Compound  Symmetry  System  lab value  Theory  Atomic volume [A^3/atom]
orthorhombic platinum silicide  Pnma  biaxially strained by -3.6% in the (001) plane  unstrained PtSi (Pnma): volume 14.79 Å³/atom (diffraction)  PET-OMat-S (machine-learned potential)  14.8
orthorhombic silica (SiO₂)  P2₁2₁2₁  -  volume 15.57 Å³/atom (diffraction)  PET-OMAD-S (machine-learned potential)  14.9
cubic Cu₂AuGa  Fm-3m  -  -  PBEsol  13.7
Ga2AsBi  P-4m2  -  -  PBE+D3(BJ)  27.3